Computed values

Crystal; Symmetry; System; lab value; Theory; Remark; Result
Mo3TiS5Se3; P3m1; -; -; optB88-vdW; -; mean density of states in a window of roughly ±0.4 eV centred on EF 0.218 states/eV per atom
CuPt-ordered GaP0.5As0.5; -; -0.75% biaxial strain in the (11-20) plane; unstrained GaP0.5As0.5 (alloy, F-43m): band gap = 2.05 eV; r2SCAN+D3(BJ); -; computed band-gap energy 1.50 eV
BaCaVO4; I4mm; -; -; PET-OMat-S (machine-learned potential); -; frequency of the lowest Γ-point optical mode (negative values denote imaginary frequencies) -54.71 cm-1
Sr3Ru2SnO9; Cmmm; +1.5% biaxial strain in the (001) plane; -; PBE; -; "distance from tin to the furthest atom in its first coordination sphere 2.087 Å; εzz (z normal to the (001) plane) -0.760 %"
Ga2AlN3; Cm; -; Ga2AlN3 (alloy, P63mc): band gap = 4.09 eV (film, photoluminescence peak); HSE06@PBE; -; computed Eg^dir 3.706 eV
Mn6Cd2CN; P4/mmm; -; -; r2SCAN; -; "mean density of states in a window of roughly ±0.2 eV centred on EF 0.363 states/eV per atom; spin polarisation of the electronic states near the Fermi level -31.81 %; largest single-site spin moment (m_max) 3.576 Bohr magnetons"
ordered InP0.5As0.5; P3m1; -; -; LDA; doubtful: the gap is so narrow that the bands may be crossed or inverted; computed Eg^dir 0.112 eV
ordered W0.5Mo0.5Si2; Cmme; -; -; PET-OMAD-S (machine-learned potential); -; cell volume per atom 13.3 A^3/atom
titanium nitride; Fm-3m; on the lattice of TiC; -; PBE; without LO-TO splitting; highest phonon wavenumber at q = 0 (without LO–TO splitting) 441 cm-1
paraelectric lithium niobate; -; -; LiNbO3 (R3c): bulk modulus = 115.4 GPa (single crystal, 298 K, constant E, Reuss value from measured single-crystal elastic constants); PBEsol; -; B0 152 GPa
CoAuAl3; P3m1; -; -; r2SCAN; -; mean density of states in a window of roughly ±0.2 eV centred on EF 0.216 states/eV per atom
CsLaMoO5; P4/nmm; -; -; PET-MAD-S 1.6 (machine-learned potential); -; frequency of the lowest Γ-point optical mode (negative values denote imaginary frequencies) 40.70 cm-1
GeSb2SeTe3; -; sheet, +4% biaxial strain in its plane; -; r2SCAN; without LO-TO splitting; highest phonon wavenumber at q = 0 (without LO–TO splitting) 168 cm-1
CaSrSn2O6; P4/mmm; -; -; rigid-ion Morse (force field); -; cell volume per atom 13.2 A^3/atom
HfTa5C6; P-3m1; -; -; PET-OMAD-S (machine-learned potential); without LO-TO splitting; highest phonon wavenumber at q = 0 (without LO–TO splitting) 700 cm-1
TiSnS4; -; freestanding sheet, on the lattice of ZrSnS4; -; PBE; -; "mean nearest-neighbour (NN) spacing 2.510 Å; distance between the outermost atomic planes 2.805 Å; average Ti-site bond length (6 nearest neighbors) 2.493 Å"